Computed values

Within r²SCAN+rVV10, NaGe₃SbTe₅ (space group R3m) is found to have an electron mass (in the ab plane) of 0.33 m_e and an electron mass (along c) of 4.5 m_e.
As measured, Cu2MgO3 (Pmmn) has a band gap of 1.0 eV. Within HSE06, Cu2MgO3 (space group Pmmn) is found to have a computed least direct gap of 3.66 eV.
Within r²SCAN, Sc₃Ni₂Zn (space group P4/mmm) is found to have an interband ε2 (3 eV) of 11 and an interband ε2 (5 eV) of 9.6.
Within r²SCAN+rVV10, AuAlS₂ (space group Cmme) is found to have an electron mass within layers of 0.31 m_e, an electron density of states mass of 1.2 m_e, an effective density of conduction states at 300 K of 3.3e+19 per cm³, a distance to the next conduction band of 0.27 eV, a hole mass of 1.4 m_e and a hole mass within layers of 1.8 m_e.